Simulation summary

We ran GGA-PBEsol on Mg6S5Te (Cm, No. 8) and found that its static dielectric constant ε0 is 7.2. When ZnGaInO4 (R3m, No. 160) is calculated with r²SCAN, the static dielectric constant ε0 is 10.6. In experiments on AlCuSe2 (I-42d), the static permittivity is 8.28 (in the basal plane, polarised infrared reflectivity). We ran GGA-PBEsol on AlCuSe2 (P4_2/m, No. 84) and found that its static dielectric constant ε0 is 7.3. We ran GGA-PBEsol on monoclinic Cu2SiS3 ((001) plane strained biaxially by -1.5%) (remark: doubtful) and found that its static dielectric constant ε0 is 11.2.